First-principles data

LDA run on Y6GaC2Pb in P4/mmm finished: theoretical band gap = 0.0 eV
PBE run on rhombohedral GeSe in R3m finished: theoretical band gap = 0.3 eV; vs lab value: GeSe (orthorhombic, Pnma): band gap 1.1 eV (indirect)
PBE run on chalcopyrite AgGaS2 in I-42d finished: theoretical band gap = 0.8 eV; vs lab value: band gap 2.75 eV (298 K)
HSE06+D3(BJ) run on CdCl2 in R-3m, nanosheet, thickness of 3 layers finished: theoretical band gap = 5.1 eV; vs lab value: bulk CdCl2 (R-3m): band gap 6.4 eV (single crystal, near-normal-incidence reflectance)
PBE run on B3As2Sb(100) surface in Imm2, film 6.9 angstroms in thickness finished: theoretical band gap = 0.5 eV
WC run on ordered In0.8Ga0.2Sb(100) surface in Imm2, film 4.6 angstroms in thickness finished: theoretical band gap = 1.1 eV; vs lab value: bulk In0.8Ga0.2Sb (alloy, F-43m): band gap 0.23 eV (polycrystal, 300 K, electrical and optical)
revPBE run on delafossite InCuO2(11-20) surface in R-3m, film 8.3 angstroms in thickness finished: theoretical band gap = 0.3 eV
r²SCAN run on Ru2NbTi, (110)-oriented slab, ~9 Å thick, outermost Ru replaced by Co finished: theoretical band gap = 0.0 eV
HSE06 run on GeBiSbTe4 in R3m finished: theoretical band gap = 0.6 eV; vs lab value: GeBiSbTe4 (trigonal, R-3m): band gap 0.2 eV
SCAN run on Li2TaNbO6 in R3 finished: theoretical band gap = 4.0 eV
RPBE run on wurtzite CuCl finished: theoretical band gap = 1.0 eV; vs lab value: CuCl (sphalerite, F-43m): band gap 3.4 eV (4.2 K, direct)
PBE run on Ca6Ge2SO in Fm-3m (remark: doubtful: the gap is so narrow that the bands may be crossed or inverted) finished: theoretical band gap = 0.1 eV
PBEsol run on InP, (110) film, about 8 Å thick, with As for the outermost P finished: theoretical band gap = 1.1 eV
PBE+D3(BJ) run on ordered InP0.5As0.5(110) surface in I-42d, film 8.6 angstroms in thickness finished: theoretical band gap = 1.0 eV
HSE06@PBE run on ordered W0.5Mo0.5S1.5Se0.5 in Cm finished: theoretical band gap = 1.3 eV
LDA run on In2GaAs3 in P3m1, (11-20) surface, 10.7 Å film finished: theoretical band gap = 0.7 eV